1. CdSiAsP in I2₁2₁2₁: DFT (PBEsol) V/N 22 Å3/atom
2. Fe₂YLaCSi₂ in Cm: hybrid DFT (HSE06) V/N 16 Å3/atom
3. CrMo₃Ta₂N₆ in C2/m: PET-OMat-S (machine-learned potential) V/N 10 Å3/atom
4. MgZrSc5Sn in Amm2: DFT (LDA) V/N 22 Å3/atom
5. AgSi₂P₃ in Cm: SevenNet-l3i5 (machine-learned potential) V/N 19 Å3/atom
6. SrCuO2 in Cmmm: hybrid DFT (HSE06) V/N 13 Å3/atom
7. HfNb5C4 in C2/m: DFT (PBEsol) V/N 13 Å3/atom
8. Al₄Cu₂Co in C2/m: MACE-MPA-0 (machine-learned potential) V/N 13 Å3/atom
9. In6Ga4As3P3Sb4 in C222: DFT (r2SCAN) V/N 28 Å3/atom
10. TiS (titanium(II) sulfide) in I4₁md: DFT (PBEsol) V/N 14 Å3/atom [measured: TiS (R-3m): volume = 14.86 Å³/atom (diffraction)]
11. CuScSrSSe₂ in Cmcm: DFT (PBEsol) V/N 21 Å3/atom
12. scheelite CrErO₄: DFT (PBEsol) V/N 12 Å3/atom [measured: CrErO4 (I41/amd): volume = 12.84 Å³/atom (diffraction)]
13. La₆Ba₂Te₃S₅ in Imm2: SevenNet-l3i5 (machine-learned potential) V/N 31 Å3/atom
14. Ta₂NbZrSi₂ in P4mm: MACE-MPA-0 (machine-learned potential) V/N 17 Å3/atom
15. Mo₃Ta₂S₁₀ in Cm: rVV10 V/N 19 Å3/atom
16. Ag₃Ta in P4/mmm: EAM (force field) V/N 18 Å3/atom
17. Li₃PSO₃ in Cm: MACE-MPA-0 (machine-learned potential) V/N 12 Å3/atom
18. FeB in Pnma: CHGNet 0.3.0 (machine-learned potential) V/N 8 Å3/atom [measured: volume = 8.23 Å³/atom (300 K, diffraction)]
19. Cu₃Pt₂Co₂ in C2/m: DFT (r2SCAN) V/N 13 Å3/atom
20. Mg₅SrS₆ in C2/m: PET-OMAD-S (machine-learned potential) V/N 19 Å3/atom
21. NbMoCo5Al in Amm2: hybrid DFT (HSE06) V/N 12 Å3/atom
22. W₅Ta₄Ti in P4/mmm: DFT (PBEsol) V/N 16 Å3/atom
23. W₆Lu₃LaO₂₄ in P1: DFT (r2SCAN) V/N 14 Å3/atom
24. Co₂CdMgLi₄N₄ in Pm: SOGGA (remark: not the ground state) V/N 10 Å3/atom